ordered Sc0.75In0.25N (Pm-3m, #221), at 5 gigapascals; HSE; calculated lowest direct bandgap 1.774 eV
YScAlN3 (P3m1, #156), +2% uniaxial strain parallel to [0001]; HSE; calculated lowest direct bandgap 2.555 eV
RbCaBr3 (Pm-3m); GW (G0W0@HSE06); calculated lowest direct bandgap 7.176 eV
calcium indium oxide (Fd-3m, #227), -1.2% isotropic strain within the (001) plane; HSE; calculated lowest direct bandgap 3.578 eV; total energy per atom referenced to zero strain 1.597 meV/atom; average in-plane stress (σxx + σyy)/2 (tensile > 0) -1.513 GPa; vs measured: unstrained CaIn2O4 (orthorhombic, Pnma): band gap = 3.88 eV (powder, diffuse reflectance)
wurtzite cadmium(II) telluride, +1.5% isotropic strain within the (11-20) plane; r²SCAN; calculated lowest direct bandgap 1.049 eV; vs measured: CdTe (P63mc): band gap = 1.47 eV (film, UV-Vis absorption)
AlB2N3 (P3m1), -1% biaxial strain in the (11-20) plane; GGA-PBEsol; calculated lowest direct bandgap 4.023 eV
strontium monotelluride (P6_3/mmc, #194); r²SCAN; calculated lowest direct bandgap 2.506 eV; vs measured: SrTe (Fm-3m): smallest direct gap = 3.6 eV (optical spectroscopy)
Ca3AsBr3 (Pm-3m, #221); DD-r²SCANH; calculated lowest direct bandgap 3.301 eV
BaHfAs2O8 (C2/m, #12); GGA-PBEsol; calculated lowest direct bandgap 3.938 eV
In4Ga2Sb5As (P3m1, #156); SCAN0; calculated lowest direct bandgap 0.310 eV
ilmenite lithium metaniobate, applied [1-100]–[11-20] shear of +1.5%; HSE; calculated lowest direct bandgap 5.567 eV; total energy per atom referenced to zero strain 0.452 meV/atom; shear stress τ 0.869 GPa; vs measured: unstrained LiNbO3 (R3c): smallest direct gap = 4.3 eV (single crystal, 298 K, direct transition)
C6Br4O6Ru2 (C2/m), at 1 GPa; optB88-vdW; calculated lowest direct bandgap 2.187 eV
gallium sesquitelluride (I4_1md, #109), +1.5% isotropic strain within the (001) plane; rev-vdW-DF2; calculated lowest direct bandgap 1.178 eV
beryllium selenide (P4/nmm, #129), -1% uniaxial strain parallel to [100]; HISS; calculated lowest direct bandgap 3.885 eV; vs measured: unstrained BeSe (zincblende, F-43m): smallest direct gap = 5.5 eV (direct gap at zone centre)
Pb2Sb2O4BrCl (Amm2, #38), -0.8% uniaxial strain parallel to [001]; sX-LDA; calculated lowest direct bandgap 2.499 eV
Sc2O2Se (P-3m1, #164); HSE; calculated lowest direct bandgap 2.921 eV
Cd2BeSSe2 (P3m1, #156); GGA-PBEsol; calculated lowest direct bandgap 0.965 eV
BeZnGe2As4 (I-4); r²SCAN; calculated lowest direct bandgap 1.176 eV
ZnTe (F-43m), +3% shear strain between [110] and [001]; GW (G0W0@PBEsol); calculated lowest direct bandgap 2.029 eV; vs measured: unstrained ZnTe (F-43m): band gap = 2.26 eV (298 K)
MgTlF3 (Pm-3m, #221); mTASK; calculated lowest direct bandgap 6.641 eV
titanium disulphide (R-3m, #166), fixed HfS2 cell; HSE06+D3(BJ); calculated lowest direct bandgap 1.298 eV
LiSr2AgAs2 (P-6m2, #187); r²SCAN; calculated lowest direct bandgap 0.650 eV
Y2SiMoO8 (I-4, #82); HSE; calculated lowest direct bandgap 4.000 eV
Cd2HgZnTe4 (Cm, #8); M11; calculated lowest direct bandgap 5.336 eV
CuInTe2 (I-42d), -3% uniaxial strain along [100], other dimensions held; r²SCAN; calculated lowest direct bandgap 0.463 eV; vs measured: unstrained CuInTe2 (chalcopyrite, I-42d): band gap = 0.95 eV (298 K)
MgZn3Ge4As8 (P1, #1); r²SCAN+rVV10; calculated lowest direct bandgap 0.717 eV
Ba2YAsO6 (Fm-3m, #225); evGW0@r²SCAN; calculated lowest direct bandgap 6.157 eV
Na2YBiTe4 (P2/m, #10); vdW-DF-C09; calculated lowest direct bandgap 1.475 eV
zircon-type hafnium(IV) silicate, +1.5% uniaxial strain parallel to [001]; GGA-PBEsol; calculated lowest direct bandgap 5.776 eV
monoclinic indium(II) selenide (C2/m, #12), applied [010]–[100] shear of +1.12%; optB88-vdW; calculated lowest direct bandgap 1.060 eV; vs measured: unstrained InSe (layered): smallest direct gap = 1.42 eV (optical)
Rb4Sr4AsPBi2 (I4mm, #107), fixed Cs4Sr4AsPBi2 cell; HSE; calculated lowest direct bandgap 1.145 eV
tin(II) oxide (Pca2_1, #29); HISS; calculated lowest direct bandgap 3.082 eV; vs measured: SnO (P4/nmm): smallest direct gap = 2.27 eV